First-principles data

IrBa₂O₄ [I4/mmm, no. 139] / r2SCAN / calculated VBM–CBM gap: 0.0 eV; vs measured: IrBa2O4 (I4/mmm): band gap 0.11 eV (film, 295 K, optical absorption edge)
CdTl₆Br₈ [Fm-3m, no. 225] / HSE06 / calculated VBM–CBM gap: 2.9 eV